First-principles data

## Sc2O (P-3m1), (11-20) surface, 4.8 Å film
PET-MAD-S 1.6 (machine-learned potential) results
surface energy: 1.24 J/m2

## Ga6NP3As2 (Pm)
DFT-r2SCAN results
lattice constant a: 6.584 Å
lattice constant b: 3.804 Å
lattice constant c: 9.281 Å

## Al<sub>3</sub>B<sub>2</sub>P<sub>3</sub>As<sub>2</sub> (R3m)
HSE12s results
remark: doubtful: the step to a band edge, which was taken from another method's bands, may not hold here
calculated widest gap near the Fermi level: 1.374 eV
calculated gap between filled and empty levels: 1.374 eV

## GeSiO<sub>4</sub> (I-4), Ga<sub>Ge</sub>, 1 in 5
DFT-r2SCAN results
calculated widest gap near the Fermi level: 5.157 eV
calculated gap between filled and empty levels: 0.000 eV

## ScAg<sub>8</sub> (I4/mmm), (110) surface plane, 18.3 Å film
DFT-r2SCAN results
work function: 4.16 eV

## PdNiCu<sub>2</sub> (R-3m), (10-10) surface plane, 6.0 Å film
DFT-PBEsol results
net magnetic moment: 0.12 μB/atom

## TaMoSi<sub>2</sub>C<sub>4</sub> (P3m1), (11-20) surface plane, 6.3 Å film
DFT-PBEsol results
surface energy: 2.27 J/m2

## NiTeO<sub>4</sub> (Imma)
DFT-PBEsol results
remark: not the ground state
largest spin moment on one atom: 1.528 μB

## Cs<sub>2</sub>GeCl<sub>4</sub>Br<sub>2</sub> (I4/mmm)
DFT-PBEsol results
bulk modulus: 12 GPa

## InSbSnS (R3m), Hg<sub>In</sub>, 1 in 8
WC results
remark: doubtful: it includes the strain energy of another functional's geometry
substitution energy: 0.47 eV

## wurtzite indium(III) arsenide (P6<sub>3</sub>mc), Ca<sub>In</sub>, 1 in 18
r2SCAN+rVV10 results
calculated widest gap near the Fermi level: 0.302 eV
calculated gap between filled and empty levels: 0.000 eV
experiment: InAs (wurtzite, P63mc): band gap 0.44 eV (nanostructure, 300 K, polarized photocurrent spectroscopy)

## germanium(IV) sulfide (GeS<sub>2</sub>) (P4<sub>2</sub>/nmc), Mg<sub>Ge</sub>, 1 in 8
DFT (LDA) results
remark: doubtful: it includes the strain energy of another functional's geometry
substitution energy: -0.07 eV

## TiSn<sub>3</sub>S<sub>7</sub>Se (R3m)
DFT-r2SCAN results
calculated widest gap near the Fermi level: 0.719 eV
calculated gap between filled and empty levels: 0.719 eV

## SnSi<sub>3</sub> (P-4m2)
DFT-r2SCAN results
lattice constant a: 4.034 Å
lattice constant c: 17.28 Å

## Ag<sub>2</sub>SiTe<sub>3</sub> (Cmc2<sub>1</sub>), (010) surface plane, 11.4 Å film
DFT-HSE06 results
calculated smallest direct gap: 1.597 eV

## CaTeMoO<sub>6</sub> (P-42<sub>1</sub>m)
rev-vdW-DF2 results
onset of strong absorption (10 per μm): 3.179 eV
reflectance at 589 nm: 17.85 %
refractive index at 589 nm: 2.463
extinction coefficient at 589 nm: 0.000
refractive index at 193 nm: 2.405
extinction coefficient at 193 nm: 1.396

## ScBi<sub>2</sub>S<sub>4</sub>Cl (C2/m), (010) surface plane, 5.9 Å film
vdW-DF-cx results
electron affinity: 4.49 eV

## In<sub>2</sub>Al<sub>3</sub>P<sub>5</sub> (Cm), Ga<sub>Al</sub> (site 2 of 3), 1 in 9
r2SCAN+D4 results
calculated widest gap near the Fermi level: 1.865 eV
calculated gap between filled and empty levels: 1.865 eV

## Ba<sub>5</sub>Nb<sub>4</sub>O<sub>15</sub> (P-3m1), Ga<sub>Nb</sub> (3-fold site), 1 in 4
DFT-PBEsol results
substitution energy: 7.85 eV

## KHgSe (C2/m)
PET-MAD-S 1.6+D3(BJ) (machine-learned potential) results
formation energy: -0.84 eV/atom

## NiAl5, (110) film, about 8 Å thick, with Co for the outermost Al
PBEsol+SOC results
density of states within about 0.2 eV of the Fermi level: 1.080 states/eV per atom
largest spin moment on one atom: 1.451 μB
largest orbital moment on one atom, in size: 0.155 μB

## ThSi2-type YSi2 (I41/amd), Sn substituting for Y, 1 in 10
HISS results
density of states within about 0.4 eV of the Fermi level: 0.353 states/eV per atom

## CdBr2 (R-3m), sheet, 4 layers
HSE12s results
calculated band gap: 4.33 eV

## SrV<sub>3</sub>O<sub>8</sub> (C2/m), (110) surface plane, 14.0 Å film
HISS results
net magnetic moment: 0.08 μB/atom